trigonal CaCd2As2 [P-3m1] by DFT (PBE) => volume 25 Å³ per atom; vs experiment: volume 23.99 Å³/atom (diffraction)